Simulation summary

We ran GGA-PBE on GaIn2N3 in P3m1 and found that its density is 6.449 g cm⁻³, its mean nearest-neighbour distance is 2.070 Å, its cell parameter a is 3.461 Å, its unit-cell parameter c is 16.94 Å and its average In-site bond length (4 nearest neighbors) is 2.157 Å.
We ran r²SCAN on YLuScAlO6 in R3 and found that its density is 5.969 g cm⁻³, its mean nearest-neighbour distance is 2.018 Å, its cell parameter a is 5.413 Å, its unit-cell parameter c is 14.20 Å and its average Y-site bond length (6 nearest neighbors) is 2.270 Å.
When HfO2 (P21/c) is measured, the density is 10.108 g/cm³ (monoclinic, baddeleyite type, 298 K, X-ray density) and a = 5.116, b = 5.172, c = 5.295 Å (on the paper's own axes). When monoclinic HfO2 is calculated with r²SCAN, the density is 10.23 g cm⁻³, the mean nearest-neighbour distance is 2.065 Å, the cell parameter a is 5.094 Å, the lattice parameter b is 5.158 Å, the unit-cell parameter c is 5.272 Å and the β (conventional cell) is 99.50 °.
In experiments on PtAl2 (Fm-3m), the density is 7.963 g/cm³ (X-ray) and a = 5.922 Å (cubic). When fluorite-type PtAl2 in Fm-3m is calculated with GGA-PBEsol, the density is 8.071 g cm⁻³, the mean nearest-neighbour distance is 2.553 Å, the cell parameter a is 5.896 Å and the average Al-site bond length (4 nearest neighbors) is 2.553 Å.
We ran GGA-PBEsol on ordered HgS0.25Se0.75 in Cm, monoclinic and found that its density is 7.888 g cm⁻³, its mean nearest-neighbour distance is 2.610 Å, its lattice parameter b is 4.305 Å, its unit-cell parameter c is 7.449 Å, its β (conventional cell) is 117.9 ° and its average Hg-site bond length (4 nearest neighbors) is 2.637 Å.
We ran GGA-PBEsol on CdMnBi2 in P4/nmm (remark: not the ground state) and found that its density is 10.17 g cm⁻³, its mean nearest-neighbour distance is 2.973 Å, its cell parameter a is 4.539 Å, its unit-cell parameter c is 9.277 Å and its average Cd-site bond length (12 nearest neighbors) is 3.244 Å.
Measurements on Cs2Se (phase not stated) find a density of 4.39 g/cm³ (pycnometric). We ran GGA-PBE on Cs2Se in P63/mmc and found that its density is 4.385 g cm⁻³, its mean nearest-neighbour distance is 3.684 Å, its cell parameter a is 6.059 Å, its unit-cell parameter c is 8.215 Å and its average Se-site bond length (3 nearest neighbors) is 3.498 Å.
We ran GGA-PBEsol on HfGeSiN4 in I212121 and found that its density is 7.235 g cm⁻³, its mean nearest-neighbour distance is 1.809 Å, its cell parameter a is 6.001 Å, its lattice parameter b is 6.965 Å, its unit-cell parameter c is 7.363 Å and its average Hf-site bond length (4 nearest neighbors) is 2.102 Å.
When Hg5 Mg1 Se3 Te3 in P3m1, trigonal is calculated with GGA-PBEsol, the density is 7.286 g cm⁻³, the mean nearest-neighbour distance is 2.692 Å, the cell parameter a is 4.456 Å and the average Hg-site bond length (4 nearest neighbors) is 2.742 Å.
We ran PBE+D3(BJ) on ordered NbS1.5Se0.5 in P3m1, trigonal and found that its density is 5.165 g cm⁻³, its mean nearest-neighbour distance is 2.486 Å, its cell parameter a is 3.332 Å, its unit-cell parameter c is 12.07 Å and its average Nb-site bond length (6 nearest neighbors) is 2.498 Å.
We ran GGA-PBEsol on N2 P2 Sn3 in P2_1/m, monoclinic and found that its density is 4.956 g cm⁻³, its mean nearest-neighbour distance is 2.184 Å, its cell parameter a is 8.904 Å, its lattice parameter b is 3.902 Å, its unit-cell parameter c is 9.483 Å and its β (conventional cell) is 114.9 °.
We ran GGA-PBEsol on Fe2 Pd1 Pt1 in Pmmm, orthorhombic and found that its density is 12.90 g cm⁻³, its mean nearest-neighbour distance is 2.649 Å, its cell parameter a is 2.674 Å, its lattice parameter b is 3.715 Å, its unit-cell parameter c is 5.353 Å and its average Pd-site bond length (12 nearest neighbors) is 2.663 Å.
When Ag3Cu5O4 in C2 is calculated with r²SCAN, the density is 6.610 g cm⁻³, the mean nearest-neighbour distance is 1.897 Å, the cell parameter a is 5.918 Å, the lattice parameter b is 6.641 Å, the unit-cell parameter c is 9.036 Å and the β (conventional cell) is 93.76 °.
We ran GGA-PBEsol on Ca2 Cl1 N1 in P-3m1, trigonal and found that its density is 2.881 g cm⁻³, its mean nearest-neighbour distance is 2.550 Å, its cell parameter a is 3.566 Å, its unit-cell parameter c is 6.783 Å and its average Cl-site bond length (6 nearest neighbors) is 2.970 Å.
We ran r²SCAN on Se3 W1 in P6/mmm, hexagonal and found that its density is 5.430 g cm⁻³, its mean nearest-neighbour distance is 2.463 Å, its cell parameter a is 9.532 Å, its unit-cell parameter c is 4.906 Å and its average Se-site bond length (2 nearest neighbors) is 2.466 Å.
Experimentally, O2 Ti1 (rutile, P42/mnm) has a density of 4.25 g/cm³ (synthetic). When O2 Ti1 in Fd-3m, cubic is calculated with GGA-PBE, the density is 1.794 g cm⁻³, the mean nearest-neighbour distance is 1.817 Å, the cell parameter a is 8.393 Å and the average Ti-site bond length (4 nearest neighbors) is 1.817 Å.
When Ga1 Si11 in Cm, monoclinic is calculated with GGA-PBEsol, the density is 3.443 g cm⁻³, the mean nearest-neighbour distance is 2.476 Å, the cell parameter a is 14.49 Å, the lattice parameter b is 4.879 Å, the unit-cell parameter c is 5.250 Å and the β (conventional cell) is 100.3 °.
We ran GGA-PBEsol on Au1 O6 Sc1 Sn2 in Pmm2, orthorhombic and found that its density is 7.086 g cm⁻³, its mean nearest-neighbour distance is 2.031 Å, its cell parameter a is 3.984 Å, its lattice parameter b is 8.515 Å, its unit-cell parameter c is 3.975 Å and its average Sn-site bond length (6 nearest neighbors) is 2.076 Å.
We ran GGA-PBE on N2 Nb1 Ti1 in P-6m2, hexagonal and found that its density is 6.900 g cm⁻³, its mean nearest-neighbour distance is 2.165 Å, its cell parameter a is 2.961 Å, its unit-cell parameter c is 5.348 Å and its average Ti-site bond length (6 nearest neighbors) is 2.159 Å.
When Hf2 Nb1 in P-3m1, trigonal is calculated with GGA-PBE, the density is 11.65 g cm⁻³, the mean nearest-neighbour distance is 2.943 Å, the cell parameter a is 3.220 Å, the unit-cell parameter c is 14.28 Å and the average Nb-site bond length (12 nearest neighbors) is 3.039 Å.
When HfWO5 in Pm is calculated with GGA-PBEsol, the density is 7.711 g cm⁻³, the mean nearest-neighbour distance is 1.895 Å, the cell parameter a is 3.875 Å, the lattice parameter b is 3.795 Å, the unit-cell parameter c is 6.558 Å and the β (conventional cell) is 98.98 °.
When ordered Mg0.75Zn0.25Se in Cm, monoclinic is calculated with GGA-PBE, the density is 3.613 g cm⁻³, the mean nearest-neighbour distance is 2.540 Å, the cell parameter a is 15.47 Å, the lattice parameter b is 4.200 Å, the unit-cell parameter c is 7.282 Å and the β (conventional cell) is 118.0 °.
When Al1 O6 Sr2 Ta1 in I4/m, tetragonal is calculated with GGA-PBEsol, the density is 6.764 g cm⁻³, the mean nearest-neighbour distance is 2.081 Å, the cell parameter a is 5.500 Å, the unit-cell parameter c is 7.778 Å and the average Al-site bond length (6 nearest neighbors) is 1.909 Å.
Measurements on Co1 O1 (Fm-3m) find a density of 6.438 g/cm³ (298 K). We ran GGA-PBEsol on Co1 O1 in R-3m, rhombohedral and found that its density is 7.109 g cm⁻³, its mean nearest-neighbour distance is 2.075 Å, its cell parameter a is 2.750 Å, its unit-cell parameter c is 8.017 Å and its average Co-site bond length (6 nearest neighbors) is 2.075 Å.